DFT results

crystal; space group; experimental value; functional; remark; magnetic moment [μB/atom]
KZnVO4; Cc; -; r²SCAN; -; 0.00
hexagonal dilithium peroxide; P63/mmc; -; GGA-PBE; -; 0.00
PrPd3Te4; Pm-3n; -; r²SCAN; 4f moments left out; 0.00
HfB2O5; I41/amd; -; r²SCAN; -; 0.00
CuVSe2; I-42d; -; r²SCAN; -; 0.50
Pt2GeSiTe2; P-1; -; r²SCAN+rVV10; -; 0.00
molybdenum trichloride oxide; P42nm; -; GGA-PBE; -; 0.00
HoIBr2; C2/m; -; r²SCAN+rVV10; 4f moments left out; 0.00
MnFeCoSi; F-43m; saturation moment per atom = 0.8825 μB (single crystal, 50 K, magnetometry); GGA-PBE; -; 1.00
LiAlGeO4; Imma; -; r²SCAN; -; 0.00
CsRuCl6; R-3; -; r²SCAN+rVV10; -; 0.00
Y2Ni3; Cmce; -; r²SCAN; -; 0.00
BeV2O6; P43212; -; r²SCAN; -; 0.00
ZnSiSb2; I-42d; -; r²SCAN; -; 0.00
K2Fe3Se4; Ibam; -; r²SCAN; -; 0.00
La2TiO5; I4mm; -; r²SCAN; -; 0.00